L10 AuCu in P4/mmm was studied in DFT (PBEsol), where its volume equals 14 Å³/atom. In experiments on it, the volume is 14.39 Å³/atom (diffraction).

Within DFT (PBEsol), Ru2NpGe2 in I4/mmm is found to have a volume of 17 Å³/atom.

ZnTiN2 in P3m1 was studied in DFT (PBEsol), where its volume equals 10 Å³/atom.

Within HSE06 hybrid DFT, Ta2Se3 in P2_1/m (+1.5% axial strain in the [100] direction) is found to have a volume of 20 Å³/atom.

Within r2SCAN meta-GGA, La8As2Sb2SeS3 in C2/m is found to have a volume of 29 Å³/atom.

SnZnAg2S4 in Ama2 was studied in WC, where its volume equals 23 Å³/atom.

Sn2WMoS8 in P3m1 (-1.5% uniaxial strain along [1-100]) was studied in r2SCAN+D3(BJ) (remark: doubtful: the cells may differ in a second way, such as a distortion that only some of them made, so their differences needn't come from the stated change), where its volume equals 20 Å³/atom.

Mn4WV in P-3m1 was studied in MACE-MPA-0 (machine-learned potential), where its volume equals 12 Å³/atom.